{"compound": "PtHgPb4", "space_group": "No. 97", "method": "DFT-PBE", "cell volume per atom [Å^3/atom]": 27.2}
{"compound": "PbSrSn2O6", "space_group": "No. 225", "method": "MACE-MPA-0 (machine-learned potential)", "cell volume per atom [Å^3/atom]": 13.9}
{"compound": "GaAlN2", "space_group": "R-3m", "system": "at 12 GPa", "method": "DFT (LDA)", "cell volume per atom [Å^3/atom]": 8.3}
{"compound": "Al5BSb6", "space_group": "No. 156", "method": "DFT-PBEsol", "cell volume per atom [Å^3/atom]": 27.4}
{"compound": "Pb2HfTiO6", "space_group": "No. 25", "system": "(001) plane strained biaxially by -0.5%", "method": "PET-MAD-S 1.6 (machine-learned potential)", "cell volume per atom [Å^3/atom]": 13.5}
{"compound": "Mo2SSe3", "space_group": "No. 164", "method": "r²SCAN+D3(BJ)", "cell volume per atom [Å^3/atom]": 19.8}
{"compound": "Ta2TiNbV2C4", "space_group": "No. 6", "method": "AM05", "cell volume per atom [Å^3/atom]": 11.5}
{"compound": "NaBS2", "space_group": "No. 26", "experiment": "NaBS2 (R-3c): volume 20.65 Å³/atom (diffraction)", "method": "MACE-MPA-0 (machine-learned potential)", "cell volume per atom [Å^3/atom]": 21.6}
{"compound": "InGa3Te2Se2", "space_group": "No. 156", "system": "1 GPa", "method": "PBE+D3(BJ)", "cell volume per atom [Å^3/atom]": 27.5}
{"compound": "TiV2NbO8", "space_group": "No. 71", "method": "DFT-PBEsol", "cell volume per atom [Å^3/atom]": 10.4}
{"compound": "Zr2Ag", "space_group": "No. 139", "system": "6 GPa", "experiment": "Zr2Ag (I4/mmm) at ambient pressure: volume 21.08 Å³/atom (diffraction)", "method": "PET-OMAD-S (machine-learned potential)", "cell volume per atom [Å^3/atom]": 19.2}
{"compound": "CoPd", "space_group": "No. 6", "method": "PET-OMat-S (machine-learned potential)", "cell volume per atom [Å^3/atom]": 13.4}
{"compound": "Ru3Co6Cu5", "space_group": "No. 156", "system": "ε_[0001] = +0.5%, uniaxial", "method": "DFT-PBEsol", "cell volume per atom [Å^3/atom]": 11.5}
{"compound": "GaN", "space_group": "No. 166", "experiment": "GaN (P63mc): volume 11.52 Å³/atom (diffraction)", "method": "DFT-PBEsol", "cell volume per atom [Å^3/atom]": 11.9}
{"compound": "TaRu2Ag", "space_group": "No. 225", "system": "20 GPa", "method": "DFT-PBEsol", "cell volume per atom [Å^3/atom]": 14.1}
{"compound": "In2GaAlAs2P2", "space_group": "Pmm2", "method": "PET-OMat-S (machine-learned potential)", "cell volume per atom [Å^3/atom]": 24.9}
{"compound": "Fe2CoNi", "space_group": "No. 123", "system": "(001) plane strained biaxially by +2%", "method": "PET-OMat-S (machine-learned potential)", "cell volume per atom [Å^3/atom]": 11.7}
{"compound": "SrPbNb2O6", "space_group": "No. 123", "system": "ε_[001] = -1%, uniaxial", "method": "PET-MAD-S 1.6 (machine-learned potential)", "cell volume per atom [Å^3/atom]": 13.2}
{"compound": "ScInN2", "space_group": "No. 123", "system": "ε_[001] = -1%, uniaxial", "method": "DFT-PBEsol", "cell volume per atom [Å^3/atom]": 12.0}
{"compound": "InGaAlSb3", "space_group": "No. 156", "method": "r²SCAN+D3(BJ)", "cell volume per atom [Å^3/atom]": 30.7}
{"compound": "TiSiO4", "space_group": "No. 187", "system": "ε_[11-20] = +0.5%, uniaxial", "method": "DFT (LDA)", "cell volume per atom [Å^3/atom]": 20.3}
{"compound": "InGaPAs", "space_group": "No. 156", "method": "DFT-PBEsol", "cell volume per atom [Å^3/atom]": 24.0}
{"compound": "NbTiWSi6", "space_group": "No. 3", "method": "PET-OMAD-S (machine-learned potential)", "cell volume per atom [Å^3/atom]": 13.8}
{"compound": "TiMoCo6", "space_group": "No. 187", "system": "(0001) plane strained biaxially by -2.4%", "method": "MACE-MPA-0 (machine-learned potential)", "cell volume per atom [Å^3/atom]": 11.3}
{"compound": "WC", "space_group": "No. 186", "system": "(0001) plane strained biaxially by +1%", "experiment": "unstrained WC (P-6m2): volume 10.32 Å³/atom (diffraction)", "method": "DFT (r2SCAN)", "cell volume per atom [Å^3/atom]": 12.8}
{"compound": "rocksalt NaBr", "space_group": "No. 225", "system": "(001) plane strained biaxially by -1.2%", "experiment": "unstrained NaBr (Fm-3m): volume 26.65 Å³/atom (305 K, diffraction)", "method": "LAK", "cell volume per atom [Å^3/atom]": 25.1}
{"compound": "HfZr2TiSe8", "space_group": "I-42m", "method": "DFT-PBEsol", "cell volume per atom [Å^3/atom]": 23.0}
{"compound": "fcc Ir", "system": "4 GPa", "experiment": "Ir (Fm-3m) at ambient pressure: volume 14.15 Å³/atom (diffraction)", "method": "GFN1-xTB (tight binding)", "cell volume per atom [Å^3/atom]": 15.0}
{"compound": "Se5S", "space_group": "No. 1", "method": "DFT (LDA)", "cell volume per atom [Å^3/atom]": 22.6}
{"compound": "Ti2CuAl2", "space_group": "No. 160", "method": "EAM (force field)", "cell volume per atom [Å^3/atom]": 16.4}
{"compound": "CuTaS3", "space_group": "No. 38", "experiment": "CuTaS3 (Pnma): volume 19.80 Å³/atom (diffraction)", "method": "PET-OMat-S (machine-learned potential)", "cell volume per atom [Å^3/atom]": 18.1}
{"compound": "TaW2Mo3", "space_group": "Pm", "system": "-1.5% uniaxial strain along [100]", "method": "PET-MAD-S 1.6 (machine-learned potential)", "cell volume per atom [Å^3/atom]": 16.0}